Calculated properties

| Compound | Space group | System | Functional | Remark | Result | expt. |
|---|---|---|---|---|---|---|
| tetragonal ordered CdS0.4Se0.2Te0.4 | I-4m2, tetragonal | [001] axis strained uniaxially by +2.4% | AM05 | - | mean atomic volume 29.6 Å^3/atom | - |
| bcc tin | Im-3m, cubic | - | optB88-vdW | - | mean atomic volume 30.0 Å^3/atom | Sn (I41/amd): volume 27.06 Å³/atom (298 K, diffraction) |
| cubic Ir3Pa | Pm-3m, cubic | ε_biax = +2.4% in the (001) plane | optB86b-vdW | without LO-TO splitting | highest optical phonon frequency at Γ 165 cm^-1 | - |
| rock-salt magnesium telluride | - | [111] axis strained uniaxially by -1% | HSE06@PBE | - | calculated direct band gap 3.140 eV | unstrained MgTe (F-43m): band gap 3.6 eV |
| trigonal AlIn5Pd3 | P3m1, trigonal | - | DFT (PBEsol) | - | mean atomic volume 20.6 Å^3/atom | - |
| monoclinic ordered ZnSnP1.5As0.5 | C2, monoclinic | (010)-plane biaxial strain: +2%, cell clamped out of plane | HSE06@PBE | - | calculated direct band gap 1.117 eV | - |
| trigonal Pd4Se5Te5Zr | P3m1, trigonal | - | PET-OMat-S (machine-learned potential) | doubtful: it includes the strain energy of another functional's geometry | formation energy per atom -0.41 eV/atom | - |
| rhombohedral ordered Mg0.6Zn0.4O | R-3m, rhombohedral | - | SevenNet-l3i5 (machine-learned potential) | - | G_Hill 77.99 GPa; VRH Young's modulus 200.1 GPa; stiffness matrix element C11 273.1 GPa; stiffness matrix element C12 97.85 GPa; stiffness matrix element C13 88.68 GPa; stiffness matrix element C33 285.8 GPa | - |
| Sr2SiCO6 | R32 | - | DFT-LDA | doubtful: it includes the strain energy of another functional's geometry | formation energy per atom -2.69 eV/atom | - |
| monoclinic PtSSe | C2, monoclinic | - | GFN1-xTB (tight binding) | doubtful: this method may have relaxed the cell to another structure than the given one | mean atomic volume 18.1 Å^3/atom | - |
| trigonal Ag3AsLi3P | P3m1, trigonal | [0001] axis strained uniaxially by +0.5% | DFT (PBEsol) | - | a 4.384 Å; lattice constant c 7.855 Å; mass per unit volume 5.719 g/cm³; ⟨dNN⟩ 2.575 Å; shortest Ag nearest-neighbour distance 2.534 Å; longest Ag–X distance (X = first-shell neighbor) 2.949 Å | - |
| NiSb2O4 | P42/mbc | - | DFT (PBE) | not the ground state | a 8.446 Å; lattice constant c 6.076 Å; mass per unit volume 5.612 g/cm³; ⟨dNN⟩ 2.007 Å | a = 8.367, c = 5.922 Å (tetragonal) |
| monoclinic ordered Bi2S0.5Se0.5Te2 | C2/m, monoclinic | at 6 GPa | PBE+D3(BJ) | - | mean atomic volume 28.0 Å^3/atom | - |
| marcasite-type ruthenium diarsenide | Pnnm, orthorhombic | [010] axis strained uniaxially by -1.5% | SevenNet-l3i5 (machine-learned potential) | without LO-TO splitting | highest optical phonon frequency at Γ 294 cm^-1 | - |
| orthorhombic ordered Sc0.75Al0.25N | Imm2, orthorhombic | - | PET-OMat-S (machine-learned potential) | - | mean atomic volume 12.8 Å^3/atom | - |
| hexagonal MoSeTe | P-6m2, hexagonal | - | r2SCAN meta-GGA | - | calculated electronic band gap 0.67 eV | - |
| Zr6CoAl2 | P-62m | +1.5% uniaxial strain along [11-20] | DFT (PBEsol) | - | ⟨ε⊥⟩ -0.414 % | - |
| orthorhombic AlAsBiGa | I2_12_12_1, orthorhombic | - | DFT-LDA | - | bulk modulus B0 58 GPa | - |
| rhombohedral ordered SnSi1.5Ge0.5C2 | R3m, rhombohedral | - | DFT (PBEsol) | - | mean atomic volume 14.4 Å^3/atom | - |
| hexagonal GaMn6Sn | P-6m2, hexagonal | - | MACE-MPA-0 (machine-learned potential) | - | formation energy per atom 0.03 eV/atom | - |
| hcp niobium metal | - | - | DFT (PBE) | doubtful | average band velocity magnitude at EF 4.621 10⁵ m/s | - |
| Ge4SSe2Te | Pm | +0.75% uniaxial strain along [100] | r2SCAN+rVV10 | - | longest Se–X distance (X = first-shell neighbor) 2.570 Å; ⟨ε⊥⟩ -0.224 % | - |
| GeSiO4 | P63mc | - | SevenNet-0+D3(BJ) (machine-learned potential) | - | formation energy per atom -2.17 eV/atom | - |
| trigonal ordered GaTe0.25Se0.75 | P3m1, trigonal | - | PBE+D3 | - | reciprocal of the direction-averaged inverse hole effective mass 0.179 m_0 | - |
| tetragonal Mn2Sb | P4/nmm | - | LAK | not the ground state | net magnetization 2.55 μB/atom | saturation moment per atom 0.624 μB (Cu2Sb (C38) type, extrapolated to 0 K, magnetization) |
| tetragonal nickel(II) oxide | P4/nmm, tetragonal | - | rVV10 | - | mass per unit volume 5.734 g/cm³; ⟨dNN⟩ 1.921 Å; a 3.762 Å; lattice constant c 3.057 Å; average distance from the Ni site to its 4 nearest neighbors 1.921 Å | NiO (NaCl type, Fm-3m): density 6793 kg/m³, or 6.793 g/cm³ |
| rhombohedral FeNi3 | R-3m, rhombohedral | - | DFT-LDA | - | DOS within ~0.2 eV of EF 1.329 states/eV per atom; average band velocity magnitude at EF 2.492 10⁵ m/s; spin polarisation near the Fermi level -62.88 %; maximum spin magnetic moment on a single atom 2.408 Bohr magnetons | FeNi3 (Pm-3m): ordered moment 2.97 μB (for Fe, neutron diffraction) |
| tetragonal Al2As2InP | I-4m2, tetragonal | at 0.5 GPa | DFT (PBEsol) | - | reciprocal of the direction-averaged inverse hole effective mass 0.205 m_0 | - |
| tetragonal ordered Sc0.5Al0.5YN2 | P-42m, tetragonal | - | DFT (PBEsol) | - | calculated direct band gap 0.830 eV | - |
| tetragonal PSnSr | P4/nmm, tetragonal | - | DFT (PBEsol) | - | stiffness matrix element C33 116.1 GPa; stiffness matrix element C44 18.90 GPa; polycrystalline Poisson's ratio ν (Hill average) 0.267; polycrystalline longitudinal elastic wave velocity vl 4.101 km/s; aggregate shear-wave velocity VS 2.313 km/s; Debye temperature ΘD from the average sound velocity 253.2 K | Debye temperature 246 K (tetragonal CaGaN type, single crystal, calorimetric, relaxation calorimetry) |
| cubic AlIr2Mg | Fm-3m, cubic | - | DFT (PBEsol) | - | mean atomic volume 13.8 Å^3/atom | - |
| Hf3S5Se | - | sheet | HSE06 hybrid DFT | - | calculated electronic band gap 1.85 eV | - |